HfO2 (Pca21), -2.4% biaxial strain in the (001) plane by GGA-PBE → V/N 11.0 Å^3/atom; vs experiment: unstrained HfO2 (P21/c): volume 11.53 Å³/atom (diffraction)